First-principles data

Task: estimate the DFT-PBEsol result for NaGaGeSe₃S [P1, no. 1].
Answer: directionally averaged hole effective mass (harmonic mean) 0.778 m_0, G_H 9.56 GPa, isotropic Young's modulus in the Voigt–Reuss–Hill (VRH) scheme 25.01 GPa, highest Γ-point phonon frequency of the simulation cell 367.4 cm^-1, enthalpy of mixing ΔH_mix from the I4̄ end members NaGaGeS₄ and NaGaGeSe₄ -0.154 meV atom⁻¹ and Poisson's ratio (Hill) 0.308

Q: What does DFT-r2SCAN give for ordered MgSnP₀.₅As₁.₅ [C2, no. 5]?
A: The mean Sn–neighbor distance (4 nearest neighbors) is 2.594 Å.

Task: estimate the DFT-r2SCAN result for Ba₃CaN₂O [P4/mmm, no. 123].
Answer: calculated density 4.782 g/cc, mean distance to the closest neighbouring atom 2.530 Å, a 4.004 Å, unit-cell edge length c 10.74 Å and average Ca-site bond length (2 nearest neighbors) 2.289 Å

Q: What does GAM give for TaCuAl [Imma, no. 74]?
A: The cell volume per atom is 14.6 Å³/atom.

Q: What does DFT-PBEsol give for KGaGeSe4 [I-4]?
A: The cell volume per atom is 29.2 Å³/atom.

Q: What does DFT-PBEsol give for HfTaGaC [P-3m1] (-0.5% biaxial strain in the (11-20) plane)?
A: The cell volume per atom is 14.8 Å³/atom.

Q: What does PET-OMat-S (machine-learned potential) give for MgZrRhCu [F4̄3m, no. 216]?
A: The longitudinal wave speed c_L in a polycrystal is 4.839 km s⁻¹, the polycrystalline transverse sound velocity is 2.246 km s⁻¹ and the Θ_D (elastic) is 295.8 K.

Task: estimate the DFT-HSE06 result for Sc2NS [R-3m].
Answer: N(E) within ~0.4 eV of E_F 0.271 states/eV per atom and highest Γ-point phonon frequency of the simulation cell 455.6 cm^-1

Task: estimate the DFT-PBEsol result for YSeO₃F [P2₁/m, no. 11] (uniaxially strained by -1.5% along [100]).
Answer: static relative permittivity 8.8

Q: What does DFT (LDA) give for ordered Sr₀.₅Ca₀.₅IBr [P1̄, no. 2]?
A: The calculated minimum direct band gap is 3.119 eV.

Task: estimate the DFT-PBEsol result for Co₄Rh [I4/m, no. 87].
Answer: net spin moment 1.50 μB per atom

Q: What does DFT (LDA) give for FePtNi2 [F222]?
A: The calculated VBM–CBM gap is 0.00 eV.

Task: estimate the DFT-HSE06 result for moncheite (platinum ditelluride) (uniaxially strained by +0.5% along [112̄0]).
Answer: cell volume per atom 25.2 Å³/atom
Experiment gives unstrained PtTe2 (P-3m1) a volume of 24.43 Å³/atom (diffraction).

Q: What does DFT-r2SCAN give for Cu3TaS2Te2 [Cmm2] (at 2 GPa) (remark: without LO-TO splitting)?
A: The maximum zone-center phonon frequency (no LO-TO splitting) is 408 cm^-1.

Q: What does DFT-HSE06 give for LaBiO2Se [P21/m] (-3% uniaxial strain along [001])?
A: The calculated VBM–CBM gap is 3.16 eV.

Q: What does DFT-PBEsol give for SrAg₂PbCl₆ [R3̄, no. 148] (under 3 GPa)?
A: The lowest Γ-point phonon frequency excluding acoustic modes (imaginary reported as negative) is 33.43 cm^-1, the average ε_∞ is 4.178, the n_∞ (orientational average) is 2.044 and the birefringence (n_e − n_o) is 0.083.

Task: estimate the DFT-r2SCAN result for ZrNi₂Zn₃ [P6/mmm, no. 191].
Answer: N(E) within ~0.2 eV of E_F 0.651 states/eV per atom, orientationally averaged unscreened plasma frequency 4.444 eV, bare in-plane plasma frequency ω_p,ab 3.749 eV, Drude ħω_p (c-axis component) 5.580 eV, product of resistivity and electron mean free path, averaged over directions 10.76 10⁻¹⁶ Ω m² and product of resistivity and electron mean free path in the ab plane 12.90 10⁻¹⁶ Ω m²

Task: estimate the WC result for Li₄AgAu₃Te₄ [C2/m, no. 12].
Answer: calculated minimum direct band gap 1.611 eV

Task: estimate the DFT-PBEsol result for PbCd3TeSSe2 [Cm] (remark: without LO-TO splitting).
Answer: maximum zone-center phonon frequency (no LO-TO splitting) 261 cm^-1

Task: estimate the HSE06+D3 result for ordered ScBr₀.₅Cl₂.₅ [P1, no. 1].
Answer: calculated VBM–CBM gap 4.93 eV

Q: What does ωB97X give for Al₂NP [Pmc2₁, no. 26]?
A: The calculated VBM–CBM gap is 6.28 eV.

Task: estimate the DFT-r2SCAN result for CsGaTe₂ [C2, no. 5].
Answer: lowest Γ-point phonon frequency excluding acoustic modes (imaginary reported as negative) 19.27 cm^-1, average ε_∞ 4.167 and n_∞ (orientational average) 2.041

Q: What does DFT-PBEsol give for GaAlB2N4 [Pm]?
A: The directionally averaged hole effective mass (harmonic mean) is 0.757 m_0, the G_H is 174.0 GPa, the isotropic Young's modulus in the Voigt–Reuss–Hill (VRH) scheme is 428.2 GPa, the Poisson's ratio (Hill) is 0.231 and the Vickers hardness (empirical model) is 26.27 GPa.

Q: What does optPBE-vdW give for NiCu4 [I4/m] (-1.2% biaxial strain in the (001) plane)?
A: The cell volume per atom is 11.8 Å³/atom.